First-principles data

Formula  Symmetry  Case  Theory  Remark  Result  measured
NiMo4Ru  P3m1  under 10 GPa pressure  CHGNet 0.3.0 (machine-learned potential)  -  volume per atom 14.3 Å³ per atom  -
Gd2S3-type yttrium sesquioxide  Pnma  +1.6% equibiaxial strain in (001)  DFT-HSE06  -  calculated band gap 4.27 eV  unstrained Y2O3 (Ia-3): band gap 5.8 eV
FeLaC2  Cc  -  DFT-r2SCAN  -  ρ 6.526 g cm⁻³; average nearest-neighbor distance ⟨d_NN⟩ 1.873 angstrom; lattice constant a 5.518 angstrom; lattice parameter b 5.503 angstrom; lattice constant c 7.512 angstrom; conventional-cell β 102.5 degrees  -
CrRh2Pb  I4/mmm  -  DFT-r2SCAN  -  R(589 nm) 62.78 %; n at 589 nm 3.842; Im(ñ) at 589 nm 4.224; n at 193 nm 1.536; Im(ñ) at 193 nm 1.943  -
SnTaS4  P-6m2  -  DFT (LDA)  -  density of electronic states g(E) within roughly 0.2 eV on either side of the Fermi level 0.523 states/eV per atom  -
Mo2TiSe6  P3m1  [1-100]–[11-20] shear strain: +1.8%  HSE06+D3(BJ)  -  calculated band gap 0.00 eV  -
NdNbO4  I41/a  -  DFT-r2SCAN  -  total magnetic moment per atom 0.50 μB/atom  -
Sc4Li3Zn  P4/mmm  on the lattice of Sc4Pd3Zn  DFT-PBEsol  -  C33 84.84 GPa; C44 40.29 GPa; Poisson's ratio (Hill) 0.320; polycrystalline longitudinal elastic wave velocity v_l 5.819 km s⁻¹; transverse wave speed c_T in a polycrystalline solid 2.994 km s⁻¹; θ_D from the mean sound velocity 384.2 K  -
BiCa4Se2Cl  I4/mmm  -  rSCAN  doubtful: it includes the strain energy of another functional's geometry  E_f -1.94 eV atom⁻¹  -
Al4Ir2Fe  P4_2/mmc  -  MACE-MPA-0 (machine-learned potential)  -  E_f -0.67 eV atom⁻¹  -
VCaNO2  I4/mcm  -  PET-OMat-S (machine-learned potential)  -  volume per atom 11.1 Å³ per atom  -
Zr2SnSrO6  R3  under 8 GPa pressure  LAK  -  conduction-band effective mass 0.81 m₀  -
iodine(V) fluoride  Cmc2_1  +1% equibiaxial strain in (001)  HSE06+D3  -  volume per atom 17.2 Å³ per atom  unstrained IF5 (C2/c): volume 15.91 Å³/atom (diffraction)
La4PdO8  Cmmm  -  DFT-r2SCAN  -  reciprocal of the direction-averaged inverse hole effective mass 3.388 m₀  -
Ru2Bi3ScO9  C2/m  under 15 GPa pressure  DFT-PBEsol  -  calculated band gap 0.00 eV  -
In2AlN2P  P3m1  -  TPSS  -  volume per atom 16.8 Å³ per atom  -
Al4NiMoRu2  P4mm  -  DFT-r2SCAN  -  E_f -0.55 eV atom⁻¹  -
PbU  P4/mmm  -  DFT (LDA)  -  total magnetic moment per atom 1.33 μB/atom  -
Co2Pt3Ni2  I4mm  -  EAM (force field)  -  volume per atom 12.5 Å³ per atom  -
MgAl2HfO6  R3  -  r2SCANh  -  calculated band gap 6.87 eV  -
TaHf3S5Te3  P3m1  -  MS-PBEl  -  density of electronic states g(E) within roughly 0.4 eV on either side of the Fermi level 0.345 states/eV per atom  -
bismuth disulfide  C2/c  -  DFT-PBEsol  -  E_f -0.24 eV atom⁻¹  -
C22H4F8O2  P-1  -  rVV10  -  volume per atom 10.5 Å³ per atom  volume 11.08 Å³/atom (296 K, diffraction)
Cu5NiPt4  P4/mmm  -  vdW-DF-cx  -  density of electronic states g(E) within roughly 0.2 eV on either side of the Fermi level 1.022 states/eV per atom; DOS spin polarization near E_F -20.29 %; maximum spin magnetic moment on a single atom 0.298 μ_B  -